DFT results

[HSE06 hybrid DFT] tetragonal Nb₅W₂ (I4/mmm), neutral niobium vacancy (site 2 of 3), calculated in a cell of 35 atoms: density of states within about 0.4 eV of the Fermi level = 0.871 states/eV per atom
[r2SCAN+rVV10] rhombohedral LaN₂Zr (R-3m), nitrogen-site carbon, substituted fraction x = 1/14: density of states within about 0.4 eV of the Fermi level = 0.260 states/eV per atom
[HSE12s] PdAu6 (P4/mmm): density of states within about 0.4 eV of the Fermi level = 0.222 states/eV per atom
[HSE06 hybrid DFT] monoclinic Ge₁₁Sn (Pm), neutral germanium vacancy (site 5 of 11), calculated in a cell of 24 atoms: density of states within about 0.4 eV of the Fermi level = 0.130 states/eV per atom
[r2SCAN+SOC] RuCu8Al3 (P3m1), neutral Al-on-Cu antisite (site 2 of 8), 36-atom cell: density of states within about 0.4 eV of the Fermi level = 0.371 states/eV per atom
[r2SCAN+rVV10] Y4CNS2 (P-3m1), neutral N vacancy, 32-atom cell: density of states within about 0.4 eV of the Fermi level = 0.287 states/eV per atom
[DFT (PBEsol)] trigonal C₂MoSiTi₂ (P3m1), silicon-site gallium (6-fold site), substituted fraction x = 1/8: density of states within about 0.4 eV of the Fermi level = 0.391 states/eV per atom
[DFT (PBEsol)] tetragonal Ni₂PdPt (P4mm): density of states within about 0.4 eV of the Fermi level = 1.483 states/eV per atom, spin polarisation near the Fermi level = -42.18 %, largest spin moment on one atom = 0.790 μB
[DFT (PBEsol)] Y5S7 (C2/m), neutral S vacancy (site 4 of 4), 36-atom cell: density of states within about 0.4 eV of the Fermi level = 0.252 states/eV per atom
[HSE06 hybrid DFT] orthorhombic Co₂Sc₅Te (Fmmm), scandium-site tantalum (4-fold site), substituted fraction x = 1/20: density of states within about 0.4 eV of the Fermi level = 0.506 states/eV per atom
[DFT-LDA] orthorhombic Al₄LaSc (Pmma): density of states within about 0.4 eV of the Fermi level = 0.580 states/eV per atom
[vdW-DF2] orthorhombic HfO₈Ti₂V (Immm): density of states within about 0.4 eV of the Fermi level = 0.283 states/eV per atom, spin polarisation near the Fermi level = 87.62 %, largest spin moment on one atom = 0.870 μB
[HSE06 hybrid DFT] triclinic P₂S₃SbY₆ (P-1), sulfur-site carbon (site 2 of 2), substituted fraction x = 1/9: density of states within about 0.4 eV of the Fermi level = 0.239 states/eV per atom
[r2SCAN+SOC] trigonal PPdSc (P31m), palladium-site gold, substituted fraction x = 1/9 (remark: doubtful: the average over energy may be far from the value at the Fermi level itself, and can even change the other way): density of states within about 0.4 eV of the Fermi level = 0.195 states/eV per atom
[HSE12s] tetragonal Al₃Ti₂ (P4/m): density of states within about 0.4 eV of the Fermi level = 0.431 states/eV per atom
[HSE12] orthorhombic AsMgPd₂ (Pnma), neutral antisite palladium on the magnesium sublattice, calculated in a cell of 32 atoms: density of states within about 0.4 eV of the Fermi level = 0.259 states/eV per atom
[HSE06+D3(BJ)] W2V2S5Te3 (P3m1), Mo substituting for W (next to 6 Te), 1 in 6: density of states within about 0.4 eV of the Fermi level = 0.111 states/eV per atom, spin polarisation near the Fermi level = 13.45 %, net spin moment of the cell = 6.079 μB, largest spin moment on one atom = 1.176 μB
[GAM] L21 AlCo₂Nb: density of states within about 0.4 eV of the Fermi level = 0.422 states/eV per atom, spin polarisation near the Fermi level = 31.45 %, largest spin moment on one atom = 1.155 μB; vs lab value: ordered moment = 0.67 μB (for Co)
[DFT-LDA] rhombohedral C₄Ta₃Ti₅ (R3m) (remark: doubtful: the average over energy may be far from the value at the Fermi level itself, and can even change the other way): density of states within about 0.4 eV of the Fermi level = 0.669 states/eV per atom
[DFT (PBEsol)] tetragonal GaNi₂O₄ (I4₁/amd), nickel-site cobalt, substituted fraction x = 1/8: density of states within about 0.4 eV of the Fermi level = 0.438 states/eV per atom, spin polarisation near the Fermi level = 73.04 %, net spin moment of the cell = 11 μB, largest spin moment on one atom = 1.278 μB
[DFT (PBEsol)] orthorhombic IrO₅W (Amm2), oxygen-site chlorine (next to 2 Ir and 1 W), substituted fraction x = 1/20: density of states within about 0.4 eV of the Fermi level = 0.345 states/eV per atom
[HSE06 hybrid DFT] TiPtSi (P63mc): density of states within about 0.4 eV of the Fermi level = 0.246 states/eV per atom
[r2SCAN+rVV10] tetragonal CoRh₃Ti₄ (P4/mmm), titanium-site zirconium (13-fold site), substituted fraction x = 1/16: density of states within about 0.4 eV of the Fermi level = 0.950 states/eV per atom, spin polarisation near the Fermi level = 12.00 %, largest spin moment on one atom = 1.456 μB
[r2SCAN meta-GGA] φ-AgIn₂, silver-site cadmium, substituted fraction x = 1/8: density of states within about 0.4 eV of the Fermi level = 0.371 states/eV per atom